{"formula": "KRbLiVTe4", "sg": "I-4", "xc": "PET-MAD-S 1.6+D3(BJ) (machine-learned potential)", "remark": "doubtful: the cell is unstable against strain in DFT", "C11 [GPa]": 34.15, "C12 [GPa]": 12.80, "C13 [GPa]": 9.60, "C33 [GPa]": 21.60, "C44 [GPa]": 4.50}
{"formula": "InAlGa2P4", "sg": "Amm2", "case": "lattice fixed to that of InAlGa2As4", "xc": "r2SCAN+D4", "calculated VBM–CBM gap [eV]": 1.3}
{"formula": "In3P2As", "sg": "P-3m1", "case": "-0.5% strain applied along the [0001] axis", "xc": "r2SCAN", "ρ0λ along c [10⁻¹⁶ Ω m²]": 11.86, "elastic strain energy [meV per atom]": 0.105, "uniaxial normal stress (compression negative) [GPa]": -0.455}
{"formula": "NbCo2Pt", "sg": "Fm-3m", "xc": "LAK", "magnetic moment per atom [Bohr magnetons per atom]": 0.9}
{"formula": "Hf2ZnN", "sg": "Cmcm", "xc": "PBEsol", "θD from the mean sound velocity [K]": 391.8}
{"formula": "MoRhAl", "sg": "Imm2", "case": "on the lattice of MoRhCu", "xc": "HSEsol", "near-Fermi-level density of states (DOS, window half-width ≈ 0.2 eV) [states/eV per atom]": 0.479, "Fermi-surface average of vF [10⁵ m/s]": 4.943}
{"formula": "ZnAlB4", "sg": "Immm", "xc": "SevenNet-l3i5 (machine-learned potential)", "mean atomic volume [A^3/atom]": 9}
{"formula": "EuSn2", "sg": "P-3m1", "xc": "HISS", "remark": "doubtful: it relaxed to a cell whose proportions differ from the given one's by over 8%", "calculated VBM–CBM gap [eV]": 0.0}
{"formula": "Y2In2BN5", "sg": "R-3m", "xc": "HISS", "electron effective mass [mₑ]": 0.24}
{"formula": "Y3SeS2F3", "sg": "R32", "xc": "r2SCAN", "crystal density [g cm⁻³]": 4.966, "average nearest-neighbor distance [Å]": 2.494, "cell length a [Å]": 6.802, "lattice parameter c [Å]": 11.68, "mean nearest-neighbour (NN) distance of selenium for a coordination number of 12 [Å]": 2.993, "mean nearest-neighbour (NN) distance of sulfur for a coordination number of 12 [Å]": 2.987}
{"formula": "Zn4SSe2Te", "sg": "Cmmm", "xc": "SevenNet-l3i5 (machine-learned potential)", "lowest zone-centre optic mode frequency (negative when imaginary) [1/cm]": -81.02}
{"formula": "SrNi2P2", "sg": "I4/mmm", "xc": "SevenNet-0 (machine-learned potential)", "C44 [GPa]": 29.24, "Hill-averaged Poisson ratio": 0.333, "isotropic aggregate VP [km/s]": 4.392, "shear sound speed (polycrystalline) [km/s]": 2.196, "θD from the mean sound velocity [K]": 286.7, "measured": "SrNi2P2 (Immm): Debye temperature = 348 K (calorimetric, specific heat)"}
{"formula": "LaAlTa2O8", "sg": "Cmmm", "xc": "r2SCAN", "mean atomic volume [A^3/atom]": 12}
{"formula": "BeCdHgSe3", "sg": "Cm", "xc": "HSE06", "calculated VBM–CBM gap [eV]": 1.4}
{"formula": "BeHg3S4", "sg": "I-42m", "case": "-0.5% biaxial strain in the (001) plane", "xc": "HSE06", "lowest zone-centre optic mode frequency (negative when imaginary) [1/cm]": 33.75}
{"formula": "Ti4Zn", "sg": "I4/mmm", "case": "+2.4% biaxial (100) strain at constant perpendicular cell length", "xc": "HSE06", "remark": "without LO-TO splitting", "highest phonon wavenumber at q = 0 (without LO–TO splitting) [1/cm]": 256}